First-principles data

Formula & Space group & Case & Functional & Remark & Result & observed \\
\hline
Cu3Pb3Se5Te & P3m1 & - & SevenNet-l3i5 (machine-learned potential) & - & atomic volume 23.8 Å³/atom & - \\
BaZrN₂ & R3̄m & +1.6% biaxial strain in the (10-10) plane, other dimensions held & DFT (LDA) & doubtful: the average over energy may be far from the value at the Fermi level itself, and can even change the other way & average DOS within approximately ±0.2 eV of the Fermi level 0.172 states/eV per atom & - \\
CdAt2 & I-42d & - & HISS & - & calculated minimum direct band gap 2.768 eV; hole eff. mass (directional harmonic avg.) 0.581 m_0; GH 3.80 GPa; Young's modulus (Voigt–Reuss–Hill average) 9.32 GPa; single-crystal elastic constant C11 8.51 GPa; single-crystal elastic constant C12 1.79 GPa & - \\
Mn₅CoNi & R3m & - & DFT-HSE06 & - & average DOS within approximately ±0.2 eV of the Fermi level 0.790 states/eV per atom & - \\
SrTa₂Sb₂O₁₁ & Cm & - & DFT-PBEsol & doubtful & hole eff. mass (directional harmonic avg.) 6.036 m_0 & - \\
GeSi₇ & I4̄2m & - & GFN1-xTB (tight binding) & - & atomic volume 22.3 Å³/atom & - \\
Ga₆AlP₆As & R3m & at 1 GPa & SevenNet-0+D3(BJ) (machine-learned potential) & - & atomic volume 20.2 Å³/atom & - \\
TiFe₃Al₂ & P4/mmm & -2.4% biaxial strain in the (001) plane & EAM (force field) & doubtful: it relaxed to a cell whose proportions differ from the given one's by over 8% & atomic volume 14.6 Å³/atom & - \\
Cr₂B₃ & Cmcm & -1% uniaxial strain along [010] & SevenNet-l3i5 (machine-learned potential) & - & atomic volume 7.8 Å³/atom & unstrained Cr2B3 (Cmcm): volume 8.10 Å³/atom (diffraction) \\
Sn₂Pb₁₃Si & P3m1 & - & DFT-r2SCAN & - & E_f 0.23 eV/atom & - \\
Ga₄AlAs₅ & I4̄ & +0.5% biaxial strain in the (001) plane & DFT-PBEsol & - & hole eff. mass (directional harmonic avg.) 0.102 m_0; E_strain 0.345 meV/atom; average in-plane stress (tensile positive) 0.532 GPa & - \\
InAlO₃ & Pm3̄m & - & RPA@r2SCAN & - & E_f -2.10 eV/atom & - \\
V₃Nb₅ & P4/mmm & - & DFT-r2SCAN & - & density ρ 7.873 g cm⁻³; average distance from each atom to its closest neighbor 2.729 angstrom; cell length a 3.183 angstrom; lattice parameter c 12.85 angstrom; average of the 8 shortest interatomic distances from the Nb site 2.784 angstrom & - \\
AgAlSTe & I2₁2₁2₁ & - & DFT-HSE06 & - & me* 0.22 m_0 & - \\
In5P2Bi2Sb & C2 & +0.75% biaxial strain in the (001) plane & DFT-PBEsol & - & calculated VBM–CBM gap 0.00 eV & - \\
TaNiGe & P6̄2m & - & DFT-PBEsol & doubtful: two programs disagree under PBEsol & 589 nm extinction coefficient 2.531 & - \\
NaLaPb₂O₆ & P4/mmm & - & MACE-MPA-0 (machine-learned potential) & - & single-crystal elastic constant C44 37.73 GPa; isotropic Poisson ratio (VRH) 0.317; longitudinal sound speed in the polycrystalline material 5.060 km s⁻¹; polycrystalline shear wave velocity 2.618 km s⁻¹; Debye temperature derived from elastic moduli 351.3 K & - \\
AlB2-type NbB2 & P6/mmm & - & rev-vdW-DF2 & - & Debye temperature derived from elastic moduli 847.8 K & Debye temperature 701 K \\
NiCo₆Ge & P6̄m2 & - & DFT-r2SCAN & - & lowest zone-center optical phonon frequency (negative if imaginary) 108.2 1/cm & - \\
L12 LaSn₃ & Pm3̄m & - & DFT-r2SCAN & - & single-crystal elastic constant C44 36.41 GPa; isotropic Poisson ratio (VRH) 0.293; longitudinal sound speed in the polycrystalline material 3.621 km s⁻¹; polycrystalline shear wave velocity 1.958 km s⁻¹; Debye temperature derived from elastic moduli 215.2 K & C44 33.5 GPa (295 K, inelastic neutron scattering), Debye temperature 205 K (calorimetric, experimental value quoted from Bucher et al.) \\
Ti2WMn3 & P4/mmm & - & DFT-PBEsol & - & lowest zone-center optical phonon frequency (negative if imaginary) 100.2 1/cm & - \\
Sc₂Rh₄Pd₂B & I4/mmm & - & MACE-MPA-0 (machine-learned potential) & - & atomic volume 14.7 Å³/atom & - \\
Cr₆C₅ & C2/m & - & DFT-r2SCAN & - & atomic volume 9.2 Å³/atom & - \\
Ru₆Ag₆CuNi₃ & Fmm2 & - & DFT-r2SCAN & - & calculated VBM–CBM gap 0.00 eV & - \\